At the HSE06 hybrid DFT level, CsZr2N3 (I4/mmm, #139) shows a computed direct band gap of 1.91 eV, a computed fundamental gap including spin–orbit effects of 1.86 eV, a theoretical density of 6.05 g/cc and an energy relative to the most stable decomposition products of 70 meV/atom.

According to HSE06 hybrid DFT, Bi2SF4 (P-3m1, #164) has a computed direct band gap of 3.06 eV and a computed fundamental gap including spin–orbit effects of 2.17 eV.

According to HSE06 hybrid DFT, RbKTa2O6 (Fm-3m) has a computed direct band gap of 3.52 eV and a computed fundamental gap including spin–orbit effects of 3.38 eV.

At the HSE06 hybrid DFT level, CaMgCl4 (I41/a) shows a computed direct band gap of 6.73 eV.

According to HSE06 hybrid DFT, Pt4Br7F9 (P2, #3) has a computed direct band gap of 1.92 eV and a computed fundamental gap including spin–orbit effects of 1.74 eV.

According to HSE06 hybrid DFT, La3ScO6 (R-3) has a computed direct band gap of 5.63 eV, a computed fundamental gap including spin–orbit effects of 5.62 eV, a theoretical density of 5.64 g/cc and an energy relative to the most stable decomposition products of 32 meV/atom.

According to HSE06 hybrid DFT, Sc2AlSiSe4 (P-3m1, #164) has a computed direct band gap of 1.91 eV, a computed fundamental gap including spin–orbit effects of 1.38 eV, a theoretical density of 3.50 g/cc and an energy relative to the most stable decomposition products of 151 meV/atom.

According to HSE06 hybrid DFT, RbLiO (Pnma) has a computed direct band gap of 3.90 eV and a computed fundamental gap including spin–orbit effects of 3.85 eV.

At the HSE06 hybrid DFT level, Na3Pr2YO6 (C2/m, #12) (remark: 4f levels left out) shows a computed direct band gap of 5.66 eV.

At the HSE06 hybrid DFT level, Li3Ti4Cl11 (P3, #143) shows a computed direct band gap of 1.45 eV.

At the HSE06 hybrid DFT level, Ga2AlSe2S2 (P-3m1, #164) shows a computed direct band gap of 2.58 eV.

According to HSE06 hybrid DFT, YHfTaO6 (P212121, #19) has a computed direct band gap of 5.90 eV, a theoretical density of 8.06 g/cc and an energy relative to the most stable decomposition products of 24 meV/atom.

According to HSE06 hybrid DFT, Rb2MgSiS4 (I-42m, #121) has a computed direct band gap of 4.89 eV.

At the HSE06 hybrid DFT level, RbYO2 (P63/mmc, #194) shows a computed direct band gap of 5.57 eV.

According to HSE06 hybrid DFT, Rb3TeF (Pm-3m, #221) has a computed direct band gap of 3.15 eV.

At the HSE06 hybrid DFT level, BaSr2Ge3O9 (P-1, #2) shows a computed direct band gap of 5.05 eV.

At the HSE06 hybrid DFT level, LuAP (LuAlO3) (P63cm, #185) shows a computed direct band gap of 5.60 eV and a computed fundamental gap including spin–orbit effects of 5.59 eV.

At the HSE06 hybrid DFT level, NaAgF4 (I4/mcm, #140) shows a computed direct band gap of 3.48 eV and a computed fundamental gap including spin–orbit effects of 3.39 eV.

According to HSE06 hybrid DFT, Li2CaMg2GeTe2 (R-3m, #166) has a computed direct band gap of 1.97 eV and a computed fundamental gap including spin–orbit effects of 1.16 eV.

In the lab, RbCuZrS3 (Cmcm) shows a band gap of 1.44 eV (diffuse reflectance). At the HSE06 hybrid DFT level, RbCuZrS3 (Cmcm) shows a computed direct band gap of 1.50 eV and a computed fundamental gap including spin–orbit effects of 1.50 eV.

According to HSE06 hybrid DFT, KAcTe2 (R-3m) has a computed direct band gap of 2.98 eV and a computed fundamental gap including spin–orbit effects of 2.20 eV.

According to r2SCANh, Ba23PbMo8O48 (P1, #1) has a computed direct band gap of 3.23 eV, a computed fundamental gap including spin–orbit effects of 3.17 eV, a theoretical density of 6.18 g/cc and an energy relative to the most stable decomposition products of 21 meV/atom.

According to HSE06 hybrid DFT, Mg3C4H4I6 (P-3, #147) has a computed direct band gap of 2.55 eV and a computed fundamental gap including spin–orbit effects of 2.53 eV.

According to HSE06 hybrid DFT, hexagonal ErGaO3 (remark: 4f levels left out) has a computed direct band gap of 4.75 eV and a computed fundamental gap including spin–orbit effects of 4.69 eV.

At the r2SCAN+rVV10 level, tin sesquisulfide (Sn2S3) (R-3, #148) shows a computed direct band gap of 0.92 eV.

At the HSE06 hybrid DFT level, Al2Si2O7 (P-31m, #162) shows a computed direct band gap of 7.77 eV.

According to HSE06 hybrid DFT, In2AsP (I-42d, #122) has a computed direct band gap of 0.91 eV and a computed fundamental gap including spin–orbit effects of 0.83 eV.

According to HSE06+D3, CaMgTe2 (I-42d, #122) has a computed direct band gap of 2.43 eV, a computed fundamental gap including spin–orbit effects of 2.32 eV, a theoretical density of 4.20 g/cc and an energy relative to the most stable decomposition products of 214 meV/atom.

According to HSE06 hybrid DFT, vaterite calcium carbonate (C2/c, #15) has a computed direct band gap of 7.11 eV.

According to HSE06 hybrid DFT, Mg4InPTe4 (Cmc21, #36) has a computed direct band gap of 2.75 eV, a theoretical density of 3.91 g/cc and an energy relative to the most stable decomposition products of 32 meV/atom.

At the HSE06 hybrid DFT level, Sr2BiAlO6 (R-3, #148) shows a computed direct band gap of 2.60 eV, a computed fundamental gap including spin–orbit effects of 2.55 eV, a theoretical density of 6.78 g/cc and an energy relative to the most stable decomposition products of 44 meV/atom.

According to HSE06 hybrid DFT, sodium lutetium fluoride (NaLuF4) (P3, #143) has a computed direct band gap of 9.80 eV.